formula & symmetry & case & observed & theory & remark & result \\
\hline
TaDySrBaO$_6$ & No. 216 & - & - & HSE06 & - & highest spin moment of any atom 4.907 μB \\
Fe$_5$VTa$_4$B$_5$ & No. 59 & - & - & PBE & - & highest spin moment of any atom 1.500 μB \\
Ca6Cr5O15 & P1 & - & - & r2SCAN & - & highest spin moment of any atom 2.690 μB \\
Na2VFeO4 & C2 & - & - & r2SCAN & - & highest spin moment of any atom 4.130 μB \\
ScBi2FeO6 & R3 & +1% biaxial strain in the (0001) plane & - & PBEsol & - & highest spin moment of any atom 3.938 μB; E(ε) − E(0) 2.104 meV atom⁻¹; ⟨σ$_∥$⟩ (tension positive) 2.826 GPa \\
Mn$_5$V$_2$SbO$_{12}$ & No. 12 & - & - & r2SCAN & - & highest spin moment of any atom 4.400 μB \\
FeCaOS & No. 36 & - & - & PBE & - & highest spin moment of any atom 3.012 μB \\
FeBi$_2$LaO$_6$ & No. 146 & - & - & PBE0 & - & highest spin moment of any atom 4.194 μB \\
Nb$_2$NiO$_6$ & No. 2 & on the lattice of NiV2O6 & - & vdW-DF-C09 & - & highest spin moment of any atom 1.412 μB \\
FeTiCl$_6$ & - & isolated sheet & - & optB86b-vdW & - & highest spin moment of any atom 3.536 μB \\
vacancy-ordered double perovskite Rb$_{2}$MoCl$_{6}$ & - & - & - & HSE06 & - & highest spin moment of any atom 1.460 μB \\
Ag6Mn2O7 & P2/c & - & - & r2SCAN & - & highest spin moment of any atom 3.120 μB \\
TlCo$_3$O$_4$ & No. 87 & - & - & PBE+U & - & highest spin moment of any atom 2.600 μB \\
NbFeO$_2$Se$_2$ & No. 10 & spins alternating (100) planes & - & rev-vdW-DF2 & - & highest spin moment of any atom 1.030 μB; ΔE relative to the FM-initialized calculation -113.9 meV per Fe atom \\
MnAs$_2$O$_6$ & No. 162 & - & - & PBE0 & - & highest spin moment of any atom 4.622 μB \\
Li4Ag2V3F18 & C2/m & - & - & PBE+U & - & highest spin moment of any atom 1.010 μB \\
Mn$_2$VNa$_6$F$_{18}$ & No. 164 & - & - & PBE+U & - & highest spin moment of any atom 2.970 μB \\
Ru$_2$CaSrO$_6$ & No. 38 & +1.6% uniaxial strain along [001] & - & AM05 & doubtful & highest spin moment of any atom 0.001 μB \\
WZrCuO$_6$ & No. 102 & +1% biaxial strain in the (110) plane & - & PBEsol & - & highest spin moment of any atom 0.630 μB; ⟨σ$_∥$⟩ (tension positive) 3.316 GPa \\
NbVO$_4$ & No. 109 & spins ferromagnetic & - & r2SCAN & - & highest spin moment of any atom 1.739 μB \\
Zr$_2$Mn$_2$O$_7$ & No. 46 & - & - & PBE+U & - & highest spin moment of any atom 4.640 μB \\
VOCl & No. 59 & +2.25% biaxial strain in the (001) plane & VOCl (Pmmn): ordered moment = 1.3 μB (for V, roughly, at 2 K, by neutron diffraction, on a powder) & HSE06+D3(BJ) & - & highest spin moment of any atom 1.552 μB \\
Eu2CoMoO6 & Immm & - & - & PBE+U & - & highest spin moment of any atom 6.710 μB \\
RbVNiO6 & Imma & - & - & r2SCAN & - & highest spin moment of any atom 0.557 μB \\
Mo4InSe8 & F-43m & +1.5% uniaxial strain along [110] & - & PBEsol & doubtful: the cells may differ in a second way, such as a distortion that only some of them made, so their differences needn't come from the stated change & highest spin moment of any atom 0.192 μB; E(ε) − E(0) -1.689 meV atom⁻¹; uniaxial stress (tension positive) 0.781 GPa \\
Mn$_2$ReO$_6$ & No. 136 & - & - & r2SCAN & - & highest spin moment of any atom 4.000 μB \\
ReMgSr$_2$O$_6$ & No. 225 & - & - & PBE & doubtful & highest spin moment of any atom 0.735 μB \\
ReMn$_3$O$_6$ & No. 2 & - & ReMn3O6 (P21/c): ordered moment = 4.5 μB (for Mn, the largest, on the perovskite's A sites, at 10 K, by neutron diffraction, on a powder) & r2SCAN & - & highest spin moment of any atom 4.470 μB \\
Cr$_3$Li$_2$TeO$_8$ & No. 186 & - & - & PBE+U & - & highest spin moment of any atom 2.910 μB \\
NiI$_2$ & - & isolated sheet & - & PBE & not the ground state & highest spin moment of any atom 1.248 μB \\
CrRhBa$_2$O$_5$ & No. 69 & - & - & PBE+U & - & highest spin moment of any atom 2.880 μB \\
ScFeLa$_2$O$_6$ & No. 123 & at 5 GPa & - & HSE06 & doubtful & highest spin moment of any atom 2.573 μB \\